Calculated properties

- KTaF6 in Fm-3m: r2SCAN meta-GGA r2SCAN-calculated gap in the absence of spin-orbit effects 7.26 eV
- zinc metasilicate ilmenite: r2SCAN meta-GGA r2SCAN-calculated gap in the absence of spin-orbit effects 4.72 eV
- HfP₂Se₆ in Fdd2: r2SCAN meta-GGA r2SCAN-calculated gap in the absence of spin-orbit effects 2.04 eV
- Ag₃Br₅ in P1̄: r2SCAN meta-GGA r2SCAN-calculated gap in the absence of spin-orbit effects 0.76 eV
- C₁₄H₄Br₁₀ in P1̄: r2SCAN meta-GGA r2SCAN-calculated gap in the absence of spin-orbit effects 2.67 eV
- GaC₅NH₅I₃ in P1̄: r2SCAN meta-GGA r2SCAN-calculated gap in the absence of spin-orbit effects 3.10 eV
- AcSbOSe₂ in P4/nmm: r2SCAN meta-GGA r2SCAN-calculated gap in the absence of spin-orbit effects 0.13 eV
- LaBiTe in Pnma: r2SCAN meta-GGA r2SCAN-calculated gap in the absence of spin-orbit effects 0.38 eV
- strontium yttrium oxide in Cmcm: r2SCAN meta-GGA r2SCAN-calculated gap in the absence of spin-orbit effects 3.68 eV [measured: SrY2O4 (Pnma): band gap = 6.1 eV (vacuum-ultraviolet reflectance)]
- C₁₀H₁₀N₂O in P1̄: r2SCAN meta-GGA r2SCAN-calculated gap in the absence of spin-orbit effects 2.89 eV
- SrYAuTe₃ in P2₁/m: r2SCAN meta-GGA r2SCAN-calculated gap in the absence of spin-orbit effects 0.59 eV
- C₃H₃Cu₃I₃N₃ in Pnma: r2SCAN meta-GGA r2SCAN-calculated gap in the absence of spin-orbit effects 0.94 eV
- CsTl₄Cl₅ in Immm: r2SCAN meta-GGA r2SCAN-calculated gap in the absence of spin-orbit effects 3.08 eV
- Li₅BS₄ in Pmmn: r2SCAN meta-GGA r2SCAN-calculated gap in the absence of spin-orbit effects 3.66 eV
- alumina in C2/c: r2SCAN meta-GGA r2SCAN-calculated gap in the absence of spin-orbit effects 5.43 eV [measured: Al2O3 (phase not stated): band gap = 8.8 eV (approximate)]
- Cs2RbBi2Cl9 in P321: r2SCAN meta-GGA r2SCAN-calculated gap in the absence of spin-orbit effects 3.49 eV